orthorhombic Sr2PdZn3Ga4 in C222, In_Zn (5-fold site), 1 out of 9 by PET-OMAD-S (machine-learned potential) -> energy of substitution 0.09 eV
tetragonal Zr3Se2 (100) surface in I4/mmm, 5.5 Å thick film by DFT (r2SCAN) -> vacuum work function 3.61 eV
orthorhombic Rb4KF5 in Immm, F_i⁰, 30-atom supercell by DFT (LDA) -> net spin magnetisation per cell 1 μB, maximum local spin moment 0.470 μB
orthorhombic FeAl3Si2 in Pbcn, Mo_Fe, 1 out of 4 by DFT-PBEsol -> DOS near EF (about ±0.4 eV) 0.337 states/eV per atom
SbP5 in P21/m by hybrid DFT (HSE06) -> theoretical VBM–CBM gap 0.00 eV
rhombohedral Ba2BiTaO6 by GW (G0W0 from PBEsol) -> theoretical largest spacing between adjacent energy levels near the Fermi level 3.488 eV, theoretical energy separation between the highest filled and lowest empty states 3.488 eV; vs observed: Ba2BiTaO6 (R-3): band gap = 3.2 eV (film, 40 nm, optical absorption)
CaAgCu4 in I-4m2 by SevenNet-0 (machine-learned potential) -> atomic volume 15.4 Å3/atom
trigonal KLi2LuSb2 (11-20) surface in P-3m1, 4.6 Å thick film by HSEsol -> theoretical Eg (direct) 1.503 eV
Mn2Ag2AlS6, (010) slab, thickness ≈ 10 Å, indices referred to the ordered cell, Te substituted for the outermost S by DFT-PBEsol -> average nearest-neighbour interatomic distance 2.339 Å, thickness t measured between outermost atomic centres 9.607 Å, nearest-neighbour distance from a substitution site to the rest of the slab 2.491 Å
rhombohedral Co3Sn2Se2 in R-3m by DFT (LDA) -> DOS near EF (about ±0.4 eV) 0.682 states/eV per atom, spin polarisation of the electronic states near the Fermi level 4.61 %, maximum local spin moment 0.294 μB
rhombohedral CdHgZn3Te5 (11-20) surface in R3m, 8.8 Å thick film by BEEF-vdW (remark: doubtful: it includes the strain energy of another functional's geometry) -> surface energy γ 0.20 J/m²
rhombohedral TaRh3 (0001) surface in R-3m, 17.7 Å thick film by r2SCAN-L (remark: doubtful: it includes the strain energy of another functional's geometry) -> surface energy γ 2.31 J/m²
tetragonal NbCo2Al3 in P4/mmm, Zn_Al (8-fold site), 1 out of 12 by DFT (r2SCAN) -> lattice parameter a 2.842 Å, cell length c 9.667 Å, mean distance between the dopant and its 8 nearest neighbours 2.474 Å, relative change in mean atomic volume 0.004 %
trigonal Mo2CrRuN4 (10-10) surface in P-3m1, 9.7 Å thick film by HISS -> DOS near EF (about ±0.2 eV) 0.078 states/eV per atom, spin polarisation of the electronic states near the Fermi level -56.16 %, maximum local spin moment 2.456 μB
Cs4BeP2 in R-3m, (10-10) surface, 8.6 Å film by DFT (LDA) -> EA 1.53 eV
trigonal BaGaAl in P3m1, V_Al⁰, 54-atom supercell by DFT (r2SCAN) -> average outward breathing displacement of the defect's nearest neighbours 0.244 Å, displacement d_max of the most displaced host atom 0.244 Å